Computed values

r2SCAN meta-GGA gives triclinic Ag$_{6}$AuSb (space group No. 2) a mean Bader atomic volume of silver of 17.6 Å3, a mean Bader atomic volume of gold of 22.0 Å3 and a mean Bader atomic volume of antimony of 23.4 Å3.
r2SCAN shifted to the HSE06 gap+SOC gives laurionite-type lead hydroxybromide an index of refraction for a-polarized light (589 nm) of 2.21, an index of refraction for b-polarized light (589 nm) of 2.27 and an index of refraction along c at a wavelength of 589 nm of 2.31.
r2SCAN meta-GGA predicts that rhombohedral CaSc(BO$_{3}$)$_{2}$ (space group No. 148) has a calculated E$_{CBM}$ − E$_{VBM}$ in the gapped spin channel of 5.77 eV.
r2SCAN meta-GGA predicts that monoclinic Bi$_{2}$MgO$_{4}$ (space group No. 12) has a compression modulus of 59 GPa.
r2SCAN meta-GGA predicts that rhombohedral Sr$_{3}$Pt$_{8}$Bi (space group No. 160) has a ħω_p (intraband, unscreened) of 3.21 eV, a lowest unscreened intraband plasma energy over electric-field directions of 2.81 eV, an α$_{s}$ (opaque sample) of 42 %, a fraction of daylight transmitted by a 10-nm-thick film of 23 %, a width of the hyperbolic frequency range of 0.00 eV and a mean imaginary dielectric constant ε₂ due to interband transitions at wavelengths of 800 to 2500 nm of 39.
HSE06 hybrid DFT predicts that monoclinic Pb$_{2}$V$_{3}$O$_{9}$ (space group No. 9) has a calculated energy band gap of 3.0 eV.
r2SCAN meta-GGA gives Ca2P2Se6 (space group P21/c) a mean Bader atomic volume of calcium of 14.6 Å3, a mean Bader atomic volume of phosphorus of 14.5 Å3 and a mean Bader atomic volume of selenium of 32.5 Å3.
r2SCAN meta-GGA predicts that orthorhombic Sc$_{6}$AuIn$_{5}$ (space group No. 65) has a critical temperature for antiferromagnetic order of 146 K, a T$_{MFA}$ of 208 K, a Weiss temperature θ$_{W}$ of 156 K and a magnon bandwidth of 522 meV.
r2SCAN meta-GGA gives hexagonal Mn$_{3}$InSb$_{5}$ (space group No. 191) (remark: elastically unstable) a C11 of 72.7 GPa, a C12 of 27.9 GPa, a C13 of 14.6 GPa, a C33 of 43.5 GPa and a C44 of -1.3 GPa.
r2SCAN+U shifted to the HSE06 gap predicts that trigonal CuCoCrF$_{6}$ (space group No. 163) has a calculated offset of the absorption onset above the band gap of 0.02 eV, a photon energy hν at the 10 per micron onset of direct absorption of 2.49 eV, a linear absorption coefficient (direct transitions, 589 nm) of 0.00 per μm and an ideal solar conversion efficiency of a 0.5 micron thick PV cell without phonon-assisted absorption of 13.1 %.
r2SCAN+U predicts that Mn2ZrGe4O12 (space group P4/nbm) has a magnetic moment of 0.0 μB/atom.
r2SCAN meta-GGA predicts that tetragonal Sr$_{2}$MgGa$_{3}$Ge$_{4}$ (space group No. 115) has a partial DOS of Sr 4d states at E$_{F}$ per eV and Sr atom of 0.16, a partial DOS of Ga 4s states at E$_{F}$ per eV and Ga atom of 0.10, a partial DOS of Ga 4p states at E$_{F}$ per eV and Ga atom of 0.19, a partial DOS of Ge 4s states at E$_{F}$ per eV and Ge atom of 0.060 and a partial DOS of Ge 4p states at E$_{F}$ per eV and Ge atom of 0.22.
r2SCAN meta-GGA predicts that cubic V$_{6}$InSi (space group No. 200) has a real relative permittivity (n² − k²) at 633 nm of -0.02 and an absorptive part ε$_{2}$ of the complex permittivity for 633 nm light of 28.
r2SCAN meta-GGA predicts that tetragonal Mn$_{2}$CoZnN (space group No. 123) has a number of electrons in occupied 3d states per Mn atom of 5.6, an occupied Mn 3d band center relative to the Fermi level of -2.98 eV, a number of electrons in occupied 3d states per Co atom of 7.8, an occupied Co 3d band center relative to the Fermi level of -2.24 eV, a number of electrons in occupied 3d states per Zn atom of 10 and an occupied Zn 3d band center relative to the Fermi level of -7.59 eV.
r2SCAN meta-GGA gives rhombohedral YbAmO$_{4}$ (space group No. 166) a number of electrons in occupied 5f states per Am atom of 5.8, an occupied Am 5f band center relative to the Fermi level of -1.81 eV, a number of electrons in occupied 2p states per O atom of 4.7 and an occupied O 2p band center relative to the Fermi level of -3.06 eV.
As measured, Y5Ga3 (P4/ncc) has a volume of 25.85 Å³/atom (diffraction). r2SCAN meta-GGA predicts that Y5Ga3 (space group P4/ncc) has a mean atomic volume of 26 Å^3/atom.
r2SCAN meta-GGA gives orthorhombic Y$_{4}$Ni$_{3}$Si (space group No. 25) a ρλ product along the least favorable axis of 55.8 ×10⁻¹⁶ Ω m².
r2SCAN meta-GGA gives orthorhombic ScZn$_{4}$Ga$_{2}$ (space group No. 65) a density of states at the Fermi level of 0.29 per eV per atom.
GW (G0W0@r2SCAN) predicts that cubic Ba$_{2}$CaMoO$_{6}$ (space group No. 225) has a calculated smallest direct gap of 3.93 eV, a renormalisation factor Z at the valence-band maximum of 0.74, a Z$_{CBM}$ of 0.79, a calculated band-gap energy (incl. SOC) of 3.86 eV and a calculated smallest direct gap including spin–orbit coupling (SOC) of 3.93 eV.
r2SCAN meta-GGA gives tetragonal Sc$_{2}$ZrRu$_{5}$B$_{2}$ (space group No. 127) a plasma frequency ω$_{p}$ of 3.59 eV, a Fermi velocity v$_{F}$ (rms) of 3.27 ×10⁵ m/s, an electrical resistivity times electron MFP of 14.8 ×10⁻¹⁶ Ω m², an ω$_{p}$,min of 2.51 eV, a maximum plasma energy ħω_p of 5.11 eV and a ρλ along the most favorable axis of 8.45 ×10⁻¹⁶ Ω m².
r2SCAN meta-GGA gives Y4GaSn3 (space group Pmm2) a partial DOS of Y 4d states at E$_{F}$ per eV and Y atom of 0.84, a partial DOS of Ga 4s states at E$_{F}$ per eV and Ga atom of 0.011, a partial DOS of Ga 4p states at E$_{F}$ per eV and Ga atom of 0.30, a partial DOS of Sn 5s states at E$_{F}$ per eV and Sn atom of 0.006 and a partial DOS of Sn 5p states at E$_{F}$ per eV and Sn atom of 0.20.
r2SCAN+rVV10 predicts that orthorhombic Fr$_{2}$LiH$_{3}$ (space group No. 63) has an E$_{form}$ of -0.3 eV atom⁻¹.
r2SCAN meta-GGA gives rhombohedral La$_{5}$NS$_{4}$ (space group No. 166) a real relative permittivity (n² − k²) at 633 nm of -1.4 and an absorptive part ε$_{2}$ of the complex permittivity for 633 nm light of 1.7.
r2SCAN meta-GGA gives orthorhombic ZrTi$_{3}$ (space group No. 63) a number of electrons in occupied 4d states per Zr atom of 3.3, an occupied Zr 4d band center relative to the Fermi level of -1.74 eV, a number of electrons in occupied 3d states per Ti atom of 2.9 and an occupied Ti 3d band center relative to the Fermi level of -1.34 eV.
r2SCAN+U+rVV10 gives monoclinic TlMnSnBr$_{5}$ (space group No. 15) a mean atomic volume of 35 Å^3/atom.
r2SCAN meta-GGA gives orthorhombic SrPdAl (space group No. 62) an E$_{form}$ of -0.6 eV atom⁻¹.
r2SCAN+U gives monoclinic Fe$_{2}$V$_{2}$O$_{7}$ (space group No. 12) an energy above the convex hull of 33 meV per atom and a density of 3.99 g/cc.
r2SCAN+rVV10 shifted to the HSE06 gap predicts that BaHBr (space group P4/nmm) has a static refractive index n(0) of 1.92, an ε$_{∞}$ of 3.67, a refractive index at 589 nm of 1.96, a birefringence Δn at long wavelengths of 0.007, a birefringence value (Δn) at λ = 589 nm of 0.006 and an Abbe number (ν$_{d}$) of 29.
r2SCAN+rVV10 gives Ti4NbTe8 (space group C2/m) a magnetic moment of 0.2 μB/atom.
r2SCAN+rVV10 predicts that monoclinic C$_{7}$H$_{8}$ClN$_{3}$O$_{4}$ (space group No. 9) has a C46 of 1.6 GPa.
r2SCAN meta-GGA predicts that orthorhombic Nb$_{3}$Rh$_{3}$Pt$_{2}$ (space group No. 47) has a real relative permittivity (n² − k²) at 633 nm of -3.9 and an absorptive part ε$_{2}$ of the complex permittivity for 633 nm light of 39.
r2SCAN meta-GGA gives orthorhombic Hf$_{4}$NbRh$_{3}$ (space group No. 47) a shortest Hf–Rh bond length of 2.77 Å and a shortest Hf–Nb bond length of 2.83 Å.